Crystal & Space group & System & Theory & Remark & Volume [Å³ per atom] & experiment \\
\hline
NbZrS$_3$Te & P3m1 & - & rVV10 & - & 23.4 & - \\
tetragonal ReK2RbO4 & I-4, No. 82 & - & r²SCAN & - & 19.3 & - \\
NbTiMo$_2$ & F-43m & - & GGA-PBEsol & - & 15.8 & - \\
Cs2PdI6 & Fm-3m & - & r²SCAN & - & 42.5 & - \\
VFe3 & Pm-3m & -0.5% uniaxial strain along [111] & GGA-PBEsol & doubtful & 10.7 & - \\
Ca$_2$AgAu$_4$Sb$_3$ & P-4m2 & - & r²SCAN+SOC & - & 23.6 & - \\
LuNi2Si2 & I4/mmm & - & r²SCAN+rVV10 & - & 14.1 & - \\
ZrCo$_2$Ge & Immm & - & r²SCAN+rVV10 & - & 13.6 & - \\
CaLaNi2As2 & P-3m1 & - & PET-OMat-S (machine-learned potential) & - & 20.1 & - \\
Hg4Zn3Se2Te5 & R3m & - & r²SCAN & - & 30.7 & - \\
AgPb$_2$Br$_5$ & C2/c & - & GGA-PBEsol & - & 28.3 & volume 29.22 Å³/atom (diffraction) \\
K$_2$InCl$_5$ & C2 & - & GGA-PBEsol & - & 34.2 & - \\